Lattice constant a: theory against experiment

Th3P4-type U3Sb4. Calculations give 8.954 Å with DFT-PBEsol. In the lab it is 9.112 Å (diffraction).

BaPt5 (P6/mmm). Calculations give 5.532 Å with DFT-PBEsol, 5.583 Å with DFT-r2SCAN and 5.602 Å with DFT-PBE. Experiment gives 5.51 Å (quoted from Pearson's handbooks) and 5.505 Å (CaCu5 type, quenched high-temperature phase).

tetragonal CsAuBr3 perovskite (I4/mmm). Calculations give 7.937 Å with DFT-PBE, 7.486 Å with DFT (LDA) and 7.643 Å with DFT-PBEsol. Measurements give 7.759 Å (tetragonal distorted perovskite, powder X-ray diffraction) and 7.787 Å (tetragonal distorted perovskite, single crystal, 298 K, single-crystal X-ray diffraction).

CdI2-type NiTe2. Calculations give 3.861 Å with DFT-r2SCAN, 3.864 Å with PBE0 and 3.828 Å with DFT-PBEsol. In the lab it is 3.86 Å (C6), 3.843 Å (CdI2 type, X-ray powder diffraction), 3.861 Å (CdI2 type) and 3.855 Å (295 K, powder X-ray diffraction).

cinnabar-type HgO. Calculations give 3.585 Å with r2SCAN+D3(BJ). Experiment gives 3.577 Å (trigonal).

CeC3O6H3 (R3m). Calculations give 10.65 Å with DFT-PBEsol. In the lab it is 10.706 Å (296 K, diffraction).

matlockite PbFCl. Calculations give 4.115 Å with DFT-HSE06, 4.065 Å with DFT-PBEsol and 4.107 Å with DFT-r2SCAN. Experiment gives 4.1 Å (matlockite, single crystal, X-ray rotation and Laue), 4.09 Å (matlockite), 4.106 Å (matlockite) and 4.106 Å (matlockite, 299 K, X-ray diffraction).

CsCd13 (Fm-3c). Calculations give 13.78 Å with DFT-PBEsol. Measurements give 13.92 Å (NaZn13 type) and 13.89 Å (D2_3).